Formula	Space group	Method	Remark	Result	experimental value
HfMnAs	No. 62	r2SCAN meta-GGA	-	largest atomic moment 2.92 μB; magnetisation 0.00 T; size of the spin polarisation at Fermi level 0.00 %; lead of parallel spins over the best other order -15 meV per magnetic atom	-
CuNbO3F	No. 2	r2SCAN+rVV10	-	largest atomic moment 0.69 μB; magnetisation 0.00 T; lead of parallel spins over the best other order -3 meV per magnetic atom	-
Sr12Mn6O23	No. 2	r2SCAN+U+rVV10	-	largest atomic moment 3.13 μB; magnetisation 0.00 T; lead of parallel spins over the best other order -30 meV per magnetic atom	-
Ce2Te5	Cmcm	r2SCAN+rVV10	the magnetic order is undecided	largest atomic moment 1.00 μB; magnetisation 0.10 T; size of the spin polarisation at Fermi level 48 %; lead of parallel spins over the best other order 2 meV per magnetic atom	ordered moment 0.85 μB (for Ce, at 1.7 K, by neutron diffraction, on a powder, on one Ce site, the other having almost none)
CrMnSb2	No. 164	r2SCAN meta-GGA	-	largest atomic moment 3.95 μB; magnetisation 0.95 T; size of the spin polarisation at Fermi level 64 %; lead of parallel spins over the best other order 53 meV per magnetic atom	-
CoHf6N4	No. 63	r2SCAN meta-GGA	-	largest atomic moment 0.81 μB; magnetisation 0.00 T; size of the spin polarisation at Fermi level 0.00 %; lead of parallel spins over the best other order -5 meV per magnetic atom	-
Fe4CoSi	P4/mmm	r2SCAN meta-GGA	-	largest atomic moment 2.94 μB; magnetisation 0.00 T; size of the spin polarisation at Fermi level 0.00 %; lead of parallel spins over the best other order -14 meV per magnetic atom	-
NaSr7Mg16O24	No. 8	PBE0	the magnetic order is undecided	largest atomic moment 0.71 μB; magnetisation 0.02 T	-
Ni3(BO3)2	No. 58	r2SCAN meta-GGA	-	largest atomic moment 1.66 μB; magnetisation 0.00 T; lead of parallel spins over the best other order -9 meV per magnetic atom	-
Ce2Pd2Pb	No. 127	r2SCAN meta-GGA	-	largest atomic moment 0.95 μB; magnetisation 0.00 T; size of the spin polarisation at Fermi level 0.00 %; lead of parallel spins over the best other order -15 meV per magnetic atom	-
Sr16OsV7O32	No. 47	r2SCAN+U	the magnetic order is undecided	largest atomic moment 1.18 μB; magnetisation 0.02 T	-
ZrFe3	No. 194	r2SCAN+rVV10	-	largest atomic moment 2.66 μB; magnetisation 1.24 T; size of the spin polarisation at Fermi level 3 %; lead of parallel spins over the best other order 188 meV per magnetic atom	-
weberite Na2NiCrF7	-	HSE06 hybrid DFT	the magnetic order is undecided	largest atomic moment 2.42 μB; magnetisation 0.08 T; lead of parallel spins over the best other order -3 meV per magnetic atom	-
TcZn15Sn16Sb16P16	No. 1	r2SCAN+rVV10	-	largest atomic moment 0.33 μB; magnetisation 0.00 T; lead of parallel spins over the best other order -3 meV per magnetic atom	-
RbFeMo2O8	No. 147	r2SCAN+U+rVV10	-	largest atomic moment 4.03 μB; magnetisation 0.00 T; lead of parallel spins over the best other order -3.3 meV per magnetic atom	ordered moment 3.9 μB (for Fe, 2 K, neutron diffraction)
Cd31WSe32	No. 221	r2SCAN meta-GGA	the magnetic order is undecided	largest atomic moment 1.88 μB; magnetisation 0.00 T; size of the spin polarisation at Fermi level 0.00 %; lead of parallel spins over the best other order -4 meV per magnetic atom	-
MnPt6Sb	No. 225	r2SCAN meta-GGA	-	largest atomic moment 4.26 μB; magnetisation 0.00 T; size of the spin polarisation at Fermi level 0.00 %; lead of parallel spins over the best other order -45 meV per magnetic atom	-
Rb16Fe15TiF48	No. 139	r2SCAN+U	-	largest atomic moment 3.47 μB; magnetisation 0.02 T	-
Hf9W4Fe	P63/mmc	r2SCAN meta-GGA	the magnetic order is undecided	largest atomic moment 1.29 μB; magnetisation 0.00 T; size of the spin polarisation at Fermi level 0.00 %; lead of parallel spins over the best other order -2 meV per magnetic atom	-
LaMn3V4O12	No. 204	r2SCAN+U	-	largest atomic moment 3.64 μB; magnetisation 1.11 T; lead of parallel spins over the best other order 21.1 meV per magnetic atom	-
CrVO4-type VPO4	Cmcm	HSE06 hybrid DFT	-	largest atomic moment 1.52 μB; magnetisation 0.00 T; lead of parallel spins over the best other order -21 meV per magnetic atom	ordered moment 0.8 μB (for V, at 2 K, by neutron diffraction, on a powder)
Ta4Fe3	No. 191	r2SCAN+rVV10	-	largest atomic moment 2.05 μB; magnetisation 0.53 T; size of the spin polarisation at Fermi level 24 %; lead of parallel spins over the best other order 13 meV per magnetic atom	-
LiBa3Ru2O9	No. 63	r2SCAN meta-GGA	the magnetic order is undecided	largest atomic moment 1.13 μB; magnetisation 0.00 T	-
Ba16Zr7WO32	No. 123	r2SCAN0	the magnetic order is undecided	largest atomic moment 0.88 μB; magnetisation 0.03 T	-